First-principles data

At the r²SCAN level, Ni$_{3}$PtPd$_{3}$Al (C2/c, no. 15) (remark: doubtful) shows an atomic volume of 13 Å³ per atom.
According to r²SCAN, YMnFeGe2 (I-4m2) (+0.75% biaxial strain in the (001) plane) (remark: doubtful) has an atomic volume of 17 Å³ per atom.
According to WC, CoPt$_{2}$Ni (P4/mmm, no. 123) has an atomic volume of 13 Å³ per atom.
At the OFR2 level, PdF2-type NiF$_{2}$ (Pa$\bar{3}$, no. 205) (parallel spins) shows an atomic volume of 10 Å³ per atom. Experimentally, NiF2 (P42/mnm) has a volume of 11.11 Å³/atom (diffraction).
According to PET-MAD-S 1.6 (machine-learned potential), Ag$_{5}$Cd$_{2}$ (P$\bar{1}$, no. 2) has an atomic volume of 18 Å³ per atom.
At the r²SCAN level, Rh4AuMg3 (I41/amd) shows an atomic volume of 15 Å³ per atom.
According to HSE06, AlGa$_{2}$ (I4/mmm, no. 139) has an atomic volume of 18 Å³ per atom.
According to rev-vdW-DF2, β-InSe has an atomic volume of 30 Å³ per atom.
At the MEAM (force field) level, MnFeNi6 (P4/mmm) shows an atomic volume of 11 Å³ per atom.
According to MACE-MPA-0 (machine-learned potential), Ba$_{2}$Y$_{2}$Sn$_{2}$O (I4/mmm, no. 139) has an atomic volume of 31 Å³ per atom.
According to LDA, ordered Ta$_{0.5}$Nb$_{0.5}$C (P$\bar{6}$m2, no. 187) (external pressure of 10 GPa) has an atomic volume of 10 Å³ per atom.
According to r²SCAN, MgFe2TaO6 (R3) (remark: not the ground state) has an atomic volume of 11 Å³ per atom.
According to PBEsol, Sr$_{2}$PbTiO$_{6}$ (P4mm, no. 99) has an atomic volume of 14 Å³ per atom.
At the r²SCAN level, Mg$_{4}$HgPbSe$_{4}$Te$_{2}$ (Cm, no. 8) shows an atomic volume of 31 Å³ per atom.
According to PBEsol, Ga$_{5}$N$_{3}$P$_{2}$ (R3m, no. 160) (+3% (0001) biaxial strain) has an atomic volume of 15 Å³ per atom.
According to r²SCAN+D3(BJ), C16H4Cl4N4 (P-1) (-0.5% biaxial strain in the (010) plane) has an atomic volume of 12 Å³ per atom. In experiments on unstrained C16H4Cl4N4 (P-1), the volume is 12.89 Å³/atom (296 K, diffraction).
According to MACE-MPA-0+D3(BJ) (machine-learned potential), HfTi$_{2}$S$_{6}$ (C2/m, no. 12) has an atomic volume of 20 Å³ per atom.
According to r²SCAN, Mg2Sn3O8 (C2/m) has an atomic volume of 12 Å³ per atom.
At the PBEsol level, Cs$_{2}$CoH$_{4}$ (I4/mmm, no. 139) shows an atomic volume of 23 Å³ per atom.
At the HSE06 level, SrPdIn (Pnma, no. 62) shows an atomic volume of 25 Å³ per atom.
At the rVV10 level, bcc Ar shows an atomic volume of 35 Å³ per atom.
At the HSE06+D3 level, C$_{4}$H$_{5}$NO$_{4}$S (P$\bar{1}$, no. 2) shows an atomic volume of 10 Å³ per atom. Experiment gives C4H5NO4S (P-1) a volume of 10.29 Å³/atom (150 K, diffraction).
At the PBEsol level, TaNbZn$_{4}$Tl$_{2}$ (P4/mmm, no. 123) shows an atomic volume of 17 Å³ per atom.
At the HSE06 level, SnSi$_{4}$Ge$_{4}$C (Cm, no. 8) shows an atomic volume of 20 Å³ per atom.